DFT results

RhPdBe2 (Cmcm)
functional: r2SCAN
average volume per atom: 10.8 A^3/atom

Pb2HfTiO6 (P4mm)
functional: r2SCAN
average volume per atom: 13.6 A^3/atom

Tc4O11F6 (P-1)
functional: r2SCAN+rVV10
average volume per atom: 13.4 A^3/atom

K2CoInH6 (Fm-3m)
functional: r2SCAN
average volume per atom: 12.6 A^3/atom

K6(B3O6)(N3)3 (R32)
functional: r2SCAN
average volume per atom: 17.5 A^3/atom

KBeAs (C2/m)
functional: HSE06
average volume per atom: 24.7 A^3/atom

Hg3W7As2S12 (P-6)
functional: HSE06
average volume per atom: 35.2 A^3/atom

hexagonal La2O2S
functional: r2SCAN
average volume per atom: 19.9 A^3/atom
experiment: volume 19.70 Å³/atom (diffraction)

SeO2 (Pnma)
functional: r2SCAN+rVV10
average volume per atom: 14.0 A^3/atom
experiment: SeO2 (P42/mbc): volume 14.58 Å³/atom (139 K, diffraction)

CsBiSb (C2/m)
functional: r2SCAN+rVV10
average volume per atom: 45.0 A^3/atom

InSnBr3 (R-3)
functional: optB86b-vdW
average volume per atom: 34.4 A^3/atom

NaLi3MoO5 (Cc)
functional: r2SCAN+rVV10
average volume per atom: 9.8 A^3/atom

Nb4BCS2 (P-3m1)
functional: r2SCAN
average volume per atom: 14.0 A^3/atom

Li2Br3O2(ClO2) (P1)
functional: r2SCAN+rVV10
average volume per atom: 19.0 A^3/atom

ThCr2Si2-type SrCo2Si2 (I4/mmm)
functional: PBEsol
average volume per atom: 15.9 A^3/atom

BaB2C5 (Pm)
functional: r2SCAN
average volume per atom: 13.4 A^3/atom

ZrTiN2I2 (Pmm2)
functional: r2SCAN+D4
average volume per atom: 22.9 A^3/atom

Gd3Co7Ni2B6 (Cmmm)
functional: r2SCAN
average volume per atom: 10.9 A^3/atom

CsCuCdS2 (I-4m2)
functional: r2SCAN+rVV10
average volume per atom: 24.1 A^3/atom

CaSnTe2 (P4/nmm)
functional: r2SCAN+rVV10
average volume per atom: 32.0 A^3/atom

YZn10Al2 (Immm)
functional: r2SCAN+rVV10
average volume per atom: 15.1 A^3/atom

TiNF (Pbcm)
functional: r2SCAN
average volume per atom: 10.4 A^3/atom

K2TiCl6 (I4/m)
functional: r2SCAN
average volume per atom: 26.5 A^3/atom
experiment: K2TiCl6 (Fm-3m): volume 26.08 Å³/atom (diffraction)

Ca2LaP2 (P-3m1)
functional: r2SCAN+rVV10
average volume per atom: 32.0 A^3/atom